DFT results

1. Al2N (R3m), interstitial He: r²SCAN binding energy for single-He insertion -1.86 eV, excess volume of the cell with one added He atom over the pristine cell 6.0 Å^3, change in the cell's net magnetic moment due to a single helium interstitial 0.00 μB
2. Mg2ZnO3 (P-3m1): r2SCAN+rVV10 enthalpy of formation -2.55 eV/atom
3. wadsleyite-type Zn2SiO4: r²SCAN enthalpy of formation -2.18 eV/atom; vs experiment: Zn2SiO4 (R-3): formation enthalpy -1636.7 kJ/mol, or -2.4233 eV/atom (298 K)
4. KGd3O2NI3 (Fmmm): PBEsol ΔSCF, scaled to measurement est. first 4f-to-5d transition energy of Ce(III) in absorption 2.50 eV
5. Hf2ZrPbB5 (Cmmm): r²SCAN modulus of rigidity (G) 91 GPa, elastic modulus 225 GPa
6. stannite-type Cu2CdSiTe4: r²SCAN net magnetization 0.00 μB per atom
7. pyrochlore Pb2Rh2O7: SCAN density 9.26 g/cm^3
8. perovskite DyGaO3: r²SCAN enthalpy of formation -3.03 eV/atom